Computed values

Task: estimate the TPSS result for IrMn in P4/mmm.
Answer: net magnetization 0.00 μB per atom

Q: What does PBE give for a sheet of CrSSe (on the lattice of VSSe)?
A: The net magnetization is 0.74 μB per atom.

Q: What does LDA give for ordered MnS₀.₅Se₀.₅ in C2/m (+1.6% uniaxial strain along [001], other dimensions held)?
A: The net magnetization is 0.00 μB per atom.

Q: What does PBEsol give for Al₄NiRh₂Mn in Cmmm?
A: The net magnetization is 0.12 μB per atom.

Q: What does PBEsol give for Ni₃Co₃Fe₂ in P4mm?
A: The net magnetization is 1.49 μB per atom.

Task: estimate the PBE result for NiCoFe₂ in P4/mmm (remark: doubtful).
Answer: net magnetization 1.97 μB per atom

Task: estimate the revPBE result for Ni₃Pd in C2/m (+2.4% uniaxial strain along [001], other dimensions held).
Answer: net magnetization 0.61 μB per atom
As measured, unstrained Ni0.75Pd0.25 (alloy, Fm-3m) has a saturation moment per atom of 0.59 μB.

Task: estimate the PBEsol result for MnAuNiIn in F-43m.
Answer: net magnetization 1.02 μB per atom

Q: What does PBE give for Ni₉Fe₂Mn in P4/mmm (+1% biaxial strain in the (001) plane, other dimensions held)?
A: The net magnetization is 1.20 μB per atom.

Q: What does PBE give for RbNiF3 in Pm-3m?
A: The net magnetization is 0.00 μB per atom.
As measured, RbNiF3 (6H hexagonal perovskite, P63/mmc) has a saturation moment per atom of 0.152 μB (4.2 K).

Task: estimate the rVV10 result for CoRh in P-6m2 (+1.5% biaxial strain in the (11-20) plane, other dimensions held).
Answer: net magnetization 1.27 μB per atom

Q: What does r2SCAN give for nickel in Fm-3m?
A: The net magnetization is 0.75 μB per atom.
Measurements on Ni (Fm-3m) find a saturation moment per atom of 0.606 μB (fcc, 0 K).

Q: What does LDA give for SiTiN in Pmn2₁?
A: The net magnetization is 0.08 μB per atom.

Q: What does PBE give for VTiO₄ in P2₁/c (-2.4% uniaxial strain along [100])?
A: The net magnetization is 0.17 μB per atom.

Q: What does PBEsol give for cerium monoxide in R3m (at 6 GPa) (remark: not the ground state)?
A: The net magnetization is 0.05 μB per atom.

Q: What does r2SCAN give for Co in Fm-3m (+1% uniaxial strain along [111])?
A: The net magnetization is 1.89 μB per atom.
Measurements on unstrained Co (fcc, Fm-3m) find a saturation moment per atom of 1.7 μB (approximate value).

Task: estimate the PBE+U result for MnLi₆B₄O₁₀ in P-1.
Answer: net magnetization 0.24 μB per atom

Task: estimate the PBE+U result for Mg2MnNb2O8 in C2/c.
Answer: net magnetization 0.00 μB per atom

Task: estimate the PBEsol result for Cr₂TlKF₆ in Fm-3m (+3% biaxial strain in the (001) plane, other dimensions held).
Answer: net magnetization 0.80 μB per atom

Task: estimate the r2SCAN result for Rb2V6O13 in C2/m.
Answer: net magnetization 0.29 μB per atom

Task: estimate the LDA result for cubic VSrO₃ in Pm-3m (remark: doubtful).
Answer: net magnetization 0.05 μB per atom

Q: What does PBEsol give for Ru3Co3Al2 in P-6m2?
A: The net magnetization is 0.53 μB per atom.

Task: estimate the PBEsol result for Pd₂CoFe₉ in P4/mmm (-0.75% biaxial strain in the (001) plane).
Answer: net magnetization 2.19 μB per atom

Task: estimate the PBE result for YCrB2 in P63/mmc.
Answer: net magnetization 0.00 μB per atom